First-principles data

* Sn3P4 in P63/m: DFT-LDA cell volume per atom 27.9 A^3/atom
* HfTi₂Se₆, two-dimensional (2D) nanosheet: HSEsol (remark: doubtful: the step to a band edge, which was taken from another method's bands, may not hold here) computed direct gap Eg,dir 0.813 eV
* Zr₂NiZnGe₂ in Immm: DFT (PBEsol) unit cell dimension a 3.713 angstrom, b 3.830 angstrom, cell length c 13.53 angstrom, ρ 7.796 g cm⁻³, mean NN distance 2.600 angstrom, minimum first-shell distance around Ni 2.523 angstrom
* ordered Ga₀.₇₅Al₀.₂₅P in Cm, +3% equibiaxial strain in (001): GFN1-xTB (tight binding) cell volume per atom 23.0 A^3/atom
* TiV in Pmmn: DFT (PBE) (remark: doubtful: it includes the strain energy of another functional's geometry) heat of formation 0.16 eV per atom
* ordered CdS₀.₅Se₀.₅ in R3̄m, constrained to the Sn₂SSe lattice: PW91 (remark: doubtful) DOS within ~0.2 eV of EF 0.134 states/eV per atom
* Al3Sb2P in Cmc21: DFT (PBEsol) ρ 3.792 g cm⁻³, mean NN distance 2.472 angstrom, unit cell dimension a 12.54 angstrom, b 7.235 angstrom, cell length c 6.866 angstrom, mean distance between the antimony site and the 4 closest atoms 2.664 angstrom
* α-quartz silicon dioxide in P3₁21, (0001) in-plane biaxial strain of +2.25%, no out-of-plane cell relaxation: non-SCC DFTB (tight binding) strain energy 2.854 meV per atom, average of the two in-plane principal stresses (tension taken as positive) 1.572 GPa
* Pb₂SnTiO₆ in Imm2: MACE-MPA-0 (machine-learned potential) (remark: without LO-TO splitting) highest-frequency Γ mode without LO–TO splitting 721 1/cm
* ordered Mg₀.₅Hg₀.₅F₂ in Cmmm, -0.8% equibiaxial strain in (100): DFT (PBE) static k value 8.5
* 4H-silicon carbide, +0.5% [0001] uniaxial strain: r2SCAN meta-GGA cell volume per atom 10.4 A^3/atom [expt.: unstrained SiC (R3m): volume = 10.35 Å³/atom (diffraction)]
* SnSi2Ge3 in Imm2, -1.2% biaxial strain in the (001) plane: GFN1-xTB (tight binding) cell volume per atom 24.2 A^3/atom
* In₆GaSb₇ in R3m: PET-OMAD-S (machine-learned potential) second-order elastic constant C44 18.96 GPa
* BaCrSb₂ in I4/mmm: MACE-MPA-0 (machine-learned potential) heat of formation -0.36 eV per atom
* SnSi2O6 in C2, -1.5% uniaxial strain along [100]: DFT (PBE) strain energy 0.579 meV per atom, σ_uniaxial (tensile > 0) -0.632 GPa
* NaCoCl3 in Cmcm, +0.8% biaxial strain in the (001) plane: DFT (PBEsol) d_max from Na to its first coordination shell 3.068 angstrom
* ordered SrZr₀.₂₅Ti₀.₇₅O₃ in Pmmm, pressurized to 4 GPa: HSE06 hybrid DFT computed band gap 3.59 eV
* W4S7Se in P3m1, +1.6% biaxial strain in the (0001) plane: PBE+D3(BJ) (remark: without LO-TO splitting) highest-frequency Γ mode without LO–TO splitting 427 1/cm
* wurtzite zinc telluride, pressurized to 2 GPa: DFT (PBEsol) static k value 10.6 [expt.: ZnTe (F-43m) at ambient pressure: static permittivity = 9.92]
* ScGa₂AlO₆ in R3: SevenNet-l3i5+D3(BJ) (machine-learned potential) cell volume per atom 9.9 A^3/atom
* LiCa₂Mg in Fm3̄m, (001) in-plane biaxial strain of -1.5%, no out-of-plane cell relaxation: PET-OMAD-S (machine-learned potential) strain energy 2.008 meV per atom, average of the two in-plane principal stresses (tension taken as positive) -0.726 GPa
* Sc₂AlGaSiO₈ in Cm: RPBE computed direct gap Eg,dir 3.866 eV
* RbLi₄La in P6/mmm, -3% [0001] uniaxial strain: DFT (PBEsol) (remark: doubtful) min. optical phonon freq. at Γ (imag. as negative) 42.53 1/cm
* ScBN₂ in P6̄m2, constrained to the AlBN₂ lattice: rev-vdW-DF2 DOS within ~0.2 eV of EF 0.410 states/eV per atom, average vF 2.565 10⁵ m/s